Computed values

AlV3O9 (C2/c); HSE06; computed band gap: 4.04 eV
CdSb2O6 (P-31m); AFQMC on cohesion (against r2SCAN); auxiliary-field quantum Monte Carlo correction to the cohesive energy: -0.03 eV/atom
Cs2Li2SiO4 (P-1); r2SCAN; shear elastic modulus: 22 GPa; elastic modulus (E): 57 GPa
Sr2(CN2)F2 (P-3m1); HSE06; computed band gap: 5.05 eV
chromium niobate (I4_1md); r2SCAN; total magnetic moment per atom: 0.00 μB/atom
silicon monotelluride (Cmcm); r2SCAN+rVV10; cell volume per atom: 31.0 Å^3/atom
La5Pt6 (Cmmm); r2SCAN; volumetric mass density: 11.37 g/cm³; decomposition energy (negative if stable): 14 meV/atom; E_coh: 6.12 eV/atom; N(EF): 0.66 per eV per atom
AgAl(SO4)2 (C2/m); r2SCAN+rVV10; total magnetic moment per atom: 0.00 μB/atom
Sc12Co6Al (Im-3); r2SCAN; cell volume per atom: 18.9 Å^3/atom
Sr2FePdO6 (R-3); r2SCAN; shear elastic modulus: 40 GPa; elastic modulus (E): 110 GPa
Ti3Se4 (P6_3/m), (21-30) surface plane; r2SCAN; work function: 4.74 eV
Ba2MgH6 (P-3m1); r2SCAN; total magnetic moment per atom: 0.00 μB/atom
Sr2Ca(PO4)2 (R-3m); diffusion Monte Carlo on cohesion (with LDA's fixed nodes, against r2SCAN); DMC correction to the cohesive energy: -0.06 eV/atom
Ti2Al (P6_3/mmc); r2SCAN; cell volume per atom: 16.4 Å^3/atom
InAl2As3 (Cc); r2SCAN; total magnetic moment per atom: 0.00 μB/atom
RbZn4P3 (P4/mmm); LAK; cell volume per atom: 21.3 Å^3/atom; vs expt.: volume = 20.74 Å³/atom (200 K, diffraction)
YMoO3 (Pnma); r2SCAN+U; weak magnetic polarization (μ0M): 19.7 mT
potassium thioantimonite (P2_13); r2SCAN+rVV10; volumetric mass density: 2.69 g/cm³; decomposition energy (negative if stable): -107 meV/atom; E_coh: 3.29 eV/atom
Hf5Te4 (I4/m); r2SCAN; cell volume per atom: 24.2 Å^3/atom
LiFeGeO4 (Imma); r2SCAN+U; volumetric mass density: 4.65 g/cm³; decomposition energy (negative if stable): 20 meV/atom
CaMo2O4 (Fd-3m); r2SCAN+U; energy gain of the lowest magnetic state found (collinear or noncollinear) over the trial's own order: 0.0 meV per magnetic atom; energy gain of noncollinear order at fixed geometry: 0.0 meV per magnetic atom; E(lowest collinear) − E(noncollinear): 0.0 meV per magnetic atom; energy lowering from the most stable planar or collinear to a non-coplanar spin structure: 0.0 meV per magnetic atom; stabilisation of the most favourable collinear or non-collinear magnetic structure with respect to FM: 81.3 meV per magnetic atom; magnetization allowing for noncollinear spins: 0.00 T
CrB-type CaSi (Cmcm); r2SCAN; volumetric mass density: 2.39 g/cm³; E_coh: 3.98 eV/atom; N(EF): 0.368 per eV per atom; vs expt.: density = 2.39 g/cm³ (orthorhombic, 298 K)
In3Te (R-3m); r2SCAN+rVV10; volumetric mass density: 6.81 g/cm³; decomposition energy (negative if stable): 48 meV/atom; E_coh: 2.78 eV/atom; N(EF): 0.38 per eV per atom
GaSiO3 (P-31m); AFQMC on the volume (with the RPA's size correction and r2SCAN's curve); AFQMC bulk modulus: 156.6 GPa; V0 (AFQMC): 11.42 Å^3/atom
ZrTaSb (Pnma); r2SCAN; volumetric mass density: 10.47 g/cm³; decomposition energy (negative if stable): 56 meV/atom; E_coh: 5.87 eV/atom; N(EF): 0.44 per eV per atom
LiCo(PO4)(OH) (P-1); r2SCAN; total magnetic moment per atom: 0.00 μB/atom
Cu3TaTe2Se2 (Cmm2); r2SCAN+rVV10; cell volume per atom: 23.9 Å^3/atom
BaCdPF (P4/nmm); r2SCAN+rVV10; cell volume per atom: 22.1 Å^3/atom
Mg4Nb2O9 (P-3c1); HSE06; computed band gap: 5.27 eV
Ag2CuPO4 (P1); r2SCAN; cell volume per atom: 12.7 Å^3/atom
AgMnAs2O7 (P2_1/c); r2SCAN+U (remark: the magnetic order is undecided); largest local moment: 3.37 μ_B; magnetization: 0.00 T; E(lowest non-FM order) − E(FM): 0.0 meV per magnetic atom
MgVO3 (Cmcm); r2SCAN+U+rVV10; computed band gap: 2.52 eV